Simulation summary

Be6BC2 (Immm)
functional: DFT-r2SCAN
K_0: 183 GPa

BeSiS3 (P4_2/mnm)
functional: DFT-r2SCAN
energy relative to competing phases: 34 meV per atom

HgAl2Sb2Te (Imm2)
functional: DFT-r2SCAN
mean atomic volume: 31.1 A^3/atom

YC (C2/m)
functional: r²SCAN+rVV10
remark: the magnetic order is undecided
magnetic moment per atom: 0.10 μB per atom

Cs5SiBiAs2 (Pnma)
functional: Boltzmann equation in r²SCAN
off-diagonal share of the lattice thermal conductivity at 300 K from r2SCAN Boltzmann transport: 49.23 %
anisotropy factor κ_lat(max)/κ_lat(min) at T = 300 K from the BTE with the r2SCAN meta-GGA: 1.88
lattice thermal conductivity along the least conductive direction at 300 K (BTE, r2SCAN): 0.15 W m-1 K-1
mean phonon Γ/ω at 300 K (r2SCAN BTE): 5.95 %
κ_l,avg at T = 300 K (r²SCAN): 0.21 W m-1 K-1

AlGe2Si2As (Pmn21), temperature: 300
functional: r²SCAN+rVV10
maximum directional lattice thermal conductivity at 300 K from the Boltzmann transport equation with r2SCAN: 89.17 W m-1 K-1
average LTC at 300 K excluding isotope scattering, from r2SCAN Boltzmann transport calculations: 86.36 W m-1 K-1
four-phonon (4ph) share of scattering among the phonons responsible for heat transport at 300 K from the Peierls–Boltzmann equation in r2SCAN: 11.8 %
phonon mean free path at which the normalized cumulative κ_L reaches 0.5 (BTE with r2SCAN, T = 300 K): 595.8 nm
lattice thermal conductivity along the a axis at 300 K from the Boltzmann transport equation with r2SCAN: 89.17 W m-1 K-1
lattice thermal cond. κ_latt ∥ b (T = 300 K, r2SCAN, Boltzmann eq.): 58.30 W m-1 K-1

BaMgGe (P4/nmm)
functional: rev-vdW-DF2
mean atomic volume: 28.3 A^3/atom
experimental value: volume = 28.42 Å³/atom (diffraction)

Y2NiIr (Fm-3m), (211) slab, spin-paired calculation
functional: DFT-r2SCAN
workfunction: 3.07 eV